First-principles data

ZrTi3Co4Si4 (zirconium titanium cobalt silicide) in I4mm / SevenNet-0 (machine-learned potential) (remark: doubtful: it relaxed to a cell whose proportions differ from the given one's by over 8%) / Hill-averaged shear modulus GH: 34.94 GPa / Hill-averaged Young's modulus: 96.93 GPa / frequency of the highest optical mode at Γ in the computed cell: 392.5 1/cm / mixing enthalpy with respect to P4/nmm ZrCoSi and P4/nmm TiCoSi: 12.97 meV/atom / polycrystalline Poisson's ratio ν (Hill average): 0.387 / polycrystalline longitudinal elastic wave velocity vl: 5.691 km/s
Mg-Nb-Co compound MgNbCo2 in P4/mmm, lattice parameters set to MgNbPt2 values / PBEsol / density of states within about 0.2 eV of the Fermi energy: 1.001 states/eV per atom
TaNbSi2As2 in P4mm / PBEsol / bulk modulus: 170 GPa
Ta2Se (tantalum selenide) in P4/nmm, +1% biaxial strain parallel to (001) / rVV10 / density of states within about 0.2 eV of the Fermi energy: 0.681 states/eV per atom / ΔE vs. the undeformed cell: 3.394 meV/atom / average in-plane normal stress (+ tensile, − compressive): 2.871 GPa
Pb6 S2 Se3 Te1 in Cm / HSE06 / calculated band-gap energy: 0.9 eV
Cu-Au-Ag compound Cu3AuAg8 in C2/m / r²SCAN+D3(BJ)+SOC / ΔEf: 0.1 eV atom⁻¹
Sr-Ca-Zn compound Sr2CaZn3 in P4/mmm / SevenNet-0 (machine-learned potential) / elastic stiffness coefficient c44: 13.09 GPa / polycrystalline Poisson's ratio ν (Hill average): 0.278 / polycrystalline longitudinal elastic wave velocity vl: 3.287 km/s / speed of sound (shear waves, polycrystal): 1.823 km/s / elastic-constant Debye temperature TD: 198.0 K
Na2 P1 Se4 Tl1 in I-42m, pressurized to 2 GPa / HSE06 / calculated Eg^dir: 2.819 eV
Ru-Rh-Ni-Al compound Ru2RhNiAl4 in Pmm2 / HSE06 / elastic-constant Debye temperature TD: 577.2 K
Zr2Cu2GeSiP2 in P-4m2 / OFR2 (remark: doubtful: it includes the strain energy of another functional's geometry) / ΔEf: -0.7 eV atom⁻¹
zincblende MgSe / RPA@r²SCAN / ΔEf: -1.5 eV atom⁻¹; vs measured: MgSe (phase not stated): formation enthalpy -65.2 kcal/mol, or -1.41 eV/atom (298 K)
CsRbHOCl in P1, +0.75% biaxial strain in the (001) plane / GAM / ΔE vs. the undeformed cell: 0.071 meV/atom / average in-plane normal stress (+ tensile, − compressive): 0.274 GPa
Al5 As3 In1 Sb3 in P3m1 / PBEsol / effective mass of electrons: 0.08 mₑ
Br1 Cl5 Rb2 V2 in Amm2 / r²SCAN (remark: not the ground state; doubtful: the run may have ended in a false, metastable or unconverged electronic or spin state) / net spin moment: 0.5 Bohr magnetons per atom
KNaIn2I4 (potassium sodium indium iodide) in P2/m / PET-OMAD-S (machine-learned potential) / Hill-averaged shear modulus GH: 5.51 GPa / Hill-averaged Young's modulus: 14.71 GPa / polycrystalline Poisson's ratio ν (Hill average): 0.336 / polycrystalline longitudinal elastic wave velocity vl: 2.289 km/s / speed of sound (shear waves, polycrystal): 1.139 km/s / elastic-constant Debye temperature TD: 112.1 K
rhombohedral LaGaO3 in R-3c, +3.6% biaxial strain parallel to (0001) / WC / volume per atom: 12 A^3/atom; vs measured: unstrained LaGaO3 (R-3c): volume 11.91 Å³/atom (diffraction)
C2 N2 Nb1 Ti3 in P4mm / PBEsol (remark: without LO-TO splitting) / maximum zone-center phonon frequency (no LO-TO splitting): 660 1/cm
CsScCdF6 (cesium scandium cadmium fluoride) in P312 / r²SCAN+SOC / ΔEf: -3.4 eV atom⁻¹
Sr-Ir-Au compound Sr4IrAu in P4/mmm / PET-OMat-S (machine-learned potential) / elastic stiffness coefficient c44: 8.03 GPa / polycrystalline Poisson's ratio ν (Hill average): 0.305 / polycrystalline longitudinal elastic wave velocity vl: 2.893 km/s / speed of sound (shear waves, polycrystal): 1.531 km/s / elastic-constant Debye temperature TD: 156.2 K
RbCsZn2P2 (rubidium cesium zinc phosphide) in P-3m1 / HSE06 / calculated Eg^dir: 1.426 eV / hole effective mass (harmonic mean over directions): 0.231 mₑ
SrTi2N3 (strontium titanium nitride) in Immm / PBEsol / bulk modulus: 179 GPa
Zr-Ti-Zn-Ag compound Zr6Ti4ZnAg in I4/mmm / HISS / calculated band-gap energy: 0.0 eV
antifluorite Rb2Se in Fm-3m / PBEsol (remark: without LO-TO splitting) / maximum zone-center phonon frequency (no LO-TO splitting): 100 1/cm
As1 Na1 S2 in Cc / r²SCAN+D3(BJ) (remark: doubtful) / hole effective mass (harmonic mean over directions): 1.074 mₑ